Calculated properties

SnAl₂S (I4̄2d) / SevenNet-0 (machine-learned potential) / single-crystal elastic constant C44: 14.84 GPa / Poisson's ratio νH in the Hill approximation: 0.406 / speed of sound (longitudinal, polycrystalline): 4.661 km/s / speed of sound (shear waves, polycrystal): 1.852 km/s / Debye temperature from elastic constants: 216.8 K
Ni3Pt2Ag (Cm), on the lattice of Ru3Pt2Ag / GAM / DOS near EF (about ±0.2 eV): 1.604 states/eV per atom / spin polarisation near the Fermi level: -79.75 % / maximum site-projected spin moment: 0.839 μ_B
Pt2Si (Fm-3m) / DFT (LDA) / V/N: 15.0 Å³ per atom [measured: Pt2Si (I4/mmm): volume = 15.49 Å³/atom (diffraction)]
CoPtBr6 (C2/m), spins alternating (110) planes / DFT (LDA) (remark: doubtful: it includes the strain energy of another functional's geometry) / total energy with respect to the ferromagnetically initialised solution: -1.56 meV per Co atom
CuTi₆P₂ (P6̄2m) / hybrid DFT (HSE06) / DOS near EF (about ±0.2 eV): 0.549 states/eV per atom / polycrystalline shear modulus in the Voigt-Reuss-Hill approximation: 99.62 GPa / Hill-averaged Young's modulus: 248.0 GPa / single-crystal elastic constant C11: 307.3 GPa / single-crystal elastic constant C12: 103.1 GPa / single-crystal elastic constant C13: 103.8 GPa
Hf₂TiWAlN₅ (Imm2) / DFT (PBEsol) / DOS near EF (about ±0.2 eV): 0.387 states/eV per atom
gamma-Ge₃N₄ (Fd3̄m), (110)-plane biaxial strain: -0.8% / hybrid DFT (HSE06) / V/N: 9.7 Å³ per atom
Lu₂SSe₂ (Immm) / DFT (r2SCAN) / electron effective mass m*: 0.38 m₀
Bi₂BaO₄ (Fd3̄m) / DFT (PBEsol) / V/N: 19.3 Å³ per atom
AlH3 (R-3c), at 10 GPa / GW (G0W0 from PBEsol) / theoretical Eg (direct): 5.200 eV [measured: AlH3 (R-3c) at ambient pressure: optical gap = 3.72 eV (powder, UV-vis diffuse reflectance absorption edge)]
Cu₃PSe₄ (Pmn2₁), (001)-plane biaxial strain: -2% / PET-OMat-S (machine-learned potential) / V/N: 20.4 Å³ per atom [measured: unstrained Cu3PSe4 (Pmn21): volume = 20.45 Å³/atom (diffraction)]
PbSr₃S₄ (P4/mmm) / DFT (PBEsol) / lowest optical-branch frequency at the BZ center (negative for an imaginary mode): 41.64 cm-1
Pd3TeSe5 (R3), on the lattice of Pt3TeSe5 / HSE06+D3(BJ) / theoretical E_gap: 0.00 eV
Al₅GaP₄As₂ (Cm), (001)-plane biaxial strain: -2% / DFT (PBEsol) / reciprocal of the direction-averaged inverse hole effective mass: 0.358 m₀ / strain energy: 7.933 meV atom⁻¹ / average in-plane normal stress (+ tensile, − compressive): -3.028 GPa
CuRh₈ (I4/mmm), at p = 12 GPa / DFT (r2SCAN) / a-axis length: 7.927 Å / unit cell dimension c: 3.743 Å / calculated density: 12.52 g/cc / average nearest-neighbor distance: 2.637 Å / shortest center-to-vertex distance in the Rh coordination polyhedron: 2.636 Å / distance from Rh to its farthest first-shell neighbor: 2.651 Å
α-AuTi, (001)-plane biaxial strain: +1% / rSCAN / V/N: 17.0 Å³ per atom [measured: unstrained AuTi (Pm-3m): volume = 17.23 Å³/atom (diffraction)]
Al₅Cu₄Ru (C2/m) / DFT (r2SCAN) / mean distance d_avg of the 10 nearest atoms from the Ru site: 2.554 Å
HfSe₃ (Cmcm), +1% biaxial strain parallel to (010), zero out-of-plane strain / HSE03 / theoretical E_gap: 0.82 eV [measured: unstrained HfSe3 (ZrSe3 type, P21/m): optical gap = 1.02 eV (diffuse reflectance spectroscopy)]
Bi₂NiMn₆ (P6̄2m), (101̄0)-plane biaxial strain: -2% / HSE03 / net magnetic moment μ: 0.05 μ_B/atom
Mo₂NbTa₃ (I4/mmm), I4/mmm atomic arrangement with 67% mixed pairs / DFT (PBEsol) / formation energy per atom: -0.12 eV per atom
TiAg₂F₆ (P3̄1m) / PET-MAD-S 1.6+D3(BJ) (machine-learned potential) (remark: doubtful: the cell is unstable against strain in DFT) / single-crystal elastic constant C11: 71.46 GPa / single-crystal elastic constant C12: 59.87 GPa / single-crystal elastic constant C13: 67.78 GPa / single-crystal elastic constant C33: 84.54 GPa / single-crystal elastic constant C44: 6.59 GPa
Sn₅Si₈C (R3m) / SevenNet-0 (machine-learned potential) (remark: doubtful: it relaxed to a cell whose proportions differ from the given one's by over 8%) / bulk modulus K: 57 GPa
MnNa₂F₆ (P3̄1m), alternating spin-up and spin-down (112̄0) planes / TM / maximum site-projected spin moment: 2.684 μ_B
GaAl₃Sr₂Se₈ (Pm), using the Ba₂Al₃GaSe₈ cell parameters / DFT (PBEsol) (remark: doubtful) / electron effective mass m*: 0.55 m₀
Sn₅Si₃ (P4̄m2) / GFN1-xTB (tight binding) / bulk modulus K: 64 GPa
SiH₃F (P2₁/c) / HSE06+D3 / shortest center-to-vertex distance in the H coordination polyhedron: 1.472 Å / distance from H to its farthest first-shell neighbor: 1.476 Å
Co5Ni2Si2Ge2 (P3m1) / PET-OMat-S (machine-learned potential) / single-crystal elastic constant C44: 52.27 GPa / Poisson's ratio νH in the Hill approximation: 0.362 / speed of sound (longitudinal, polycrystalline): 5.568 km/s / speed of sound (shear waves, polycrystal): 2.590 km/s / Debye temperature from elastic constants: 381.6 K
C12Cl8N4Se2 (C2/m) / rVV10 (remark: without LO-TO splitting) / ω_max(Γ): 1477 cm-1
SrBaNH (Cm), (010)-plane biaxial strain: +2% / DFT (r2SCAN) / V/N: 21.9 Å³ per atom
GaFeMn₂ (P4/mmm) / WC / theoretical E_gap: 0.00 eV
Al₆N₅Sb (R3) / r2SCAN0 / V/N: 12.4 Å³ per atom
ScYCS (P6₃mc) / hybrid DFT (HSE06) / formation energy per atom: -1.47 eV per atom